ordered Hf0.5Ti0.5GeO4 (space group No. 119) by DFT (r2SCAN) → calculated smallest direct gap 3.234 eV
InB2P3 (space group No. 146), (11-20) biaxial strain, ε = +2% by PBE+D3 → calculated band gap 0.32 eV
vanadium cobalt boride VCoB2 (space group No. 119), P = 7.5 GPa by PET-MAD-S 1.6 (machine-learned potential) → volume 8.0 Å³ per atom
In4Ga2As3Sb3 (space group Amm2), at 6 GPa by DFT (PBEsol) → volume 21.6 Å³ per atom
ZnP2O6 (space group Cc), -1% uniaxial strain along [100] by DFT (PBEsol) → volume 13.4 Å³ per atom; vs experiment: unstrained ZnP2O6 (Cc): volume = 13.17 Å³/atom (293 K, diffraction)
Sn5Ge3O8 (space group Imm2), +1.5% biaxial strain in the (001) plane by DFT (r2SCAN) → electron effective mass 0.26 electron masses
antiperovskite Mn3ZnC, magnetic moments reversed on every other (111) plane by AM05 → magnetic moment 0.00 μB per atom; vs experiment: Mn3ZnC (perovskite, Pm-3m): saturation moment per atom = 0.948 μB (printed per Mn atom)
palladium germanide PdGe2 (space group No. 64) by DFT (r2SCAN) → volume 17.4 Å³ per atom
ordered BiSbSe0.5S1.5Te, 2D form by DFT (PBEsol) (remark: doubtful) → ionization energy 5.66 eV
indium gallium aluminum arsenide In3Ga2AlAs6 (space group No. 156) by PET-OMat-S (machine-learned potential) → elastic constant C44 25.33 GPa
In3GaSbAs3 (space group Pm) by WC → volume 28.2 Å³ per atom
rutile hafnium(IV) oxide (space group No. 136), (001) biaxial strain, ε = +3% by DFT (PBE) → lattice constant a 5.022 Å, lattice constant c 3.187 Å, density 8.697 g/cm³, mean distance to the nearest neighbour 2.109 Å, shortest distance from O to its first shell of neighbours 2.109 Å, longest distance from O to its first shell of neighbours 2.170 Å; vs experiment: unstrained HfO2 (phase not stated): density = 10.108 g/cm³ (X-ray diffraction)